Calculated properties

Formula  Space group  Case  Theory  Remark  Result  experimental value
YCuAu2  I4/mmm  -  HSE06 hybrid DFT  -  formation energy -0.54 eV per atom  -
Ta2Sn  I4/mmm  -  r2SCAN meta-GGA  -  elastic constant C13 115.7 GPa; elastic constant C33 321.6 GPa; elastic constant C44 97.88 GPa; Poisson's ratio (Hill average) 0.282; longitudinal speed of sound in a polycrystal 4.610 km/s; transverse speed of sound in a polycrystal 2.539 km/s  -
VNi  P21/m  ε_[010] = -0.8%, uniaxial  HSE06 hybrid DFT  without LO-TO splitting  highest zone-center phonon frequency 315 cm⁻¹  -
CdGa4P4Se  R3m  ε_[0001] = +0.5%, uniaxial  DFT (PBEsol)  -  volume 21.5 Å³ per atom  -
WNi6Zn  P4/mmm  biaxial ε_∥ = +2%, (001) plane  DFT-LDA  -  volume 11.1 Å³ per atom  -
HgZnSSe  P63mc  -  PET-OMat-S (machine-learned potential)  without LO-TO splitting  highest zone-center phonon frequency 304 cm⁻¹  -
ZrV5Ga2N2  Amm2  -  optPBE-vdW  -  formation energy -0.73 eV per atom  -
Mo2CrS2Se4  P3m1  -1% biaxial strain in the (0001) plane  HSEsol  not the ground state; doubtful: the gap is so narrow that the bands may be crossed or inverted  calculated smallest direct gap 0.025 eV  -
Ba2Au4ZnGaIn2  C222  biaxial ε_∥ = +1%, (001) plane  BEEF-vdW  -  density of states within about 0.2 eV of the Fermi level 0.574 states/eV per atom; energy relative to the unstrained cell 0.556 meV/atom; mean in-plane stress, positive in tension 0.394 GPa  -
ZrTiNi2Ge4  P4mm  -  HISS  -  volume 15.0 Å³ per atom  -
Cd4Hg2STe5  P3m1  biaxial ε_∥ = -2%, (0001) plane  Stillinger-Weber (force field)  without LO-TO splitting  highest zone-center phonon frequency 321 cm⁻¹  -
ThSi2-type YSi2  I41/amd  +1% biaxial strain in the (001) plane  HISS  -  volume 18.9 Å³ per atom  unstrained YSi2 (P6/mmm): volume = 17.71 Å³/atom (diffraction)